SnPbSr₂O₆ (P4/mmm), external pressure of 2.5 GPa | DFT (PBE) (remark: doubtful: the gap is so narrow that the bands may be crossed or inverted) | theoretical minimum direct energy gap 0.184 eV
YTaO4 (P-4m2) | rSCAN | theoretical minimum direct energy gap 3.204 eV; vs observed: YTaO4 (C2/c): optical gap 5.0 eV (single crystal, absorption edge from Tauc plots of polarized transmittance)
Sn₂Ge₃S₂Te₃ (Cm), under uniaxial strain of -1.6% in the [010] direction | DFT (PBEsol) | theoretical minimum direct energy gap 0.158 eV
arsenic tritelluride (C2/m) | hybrid DFT (HSE06) | theoretical minimum direct energy gap 0.795 eV; vs observed: band gap 1.0 eV (monoclinic, 0 K)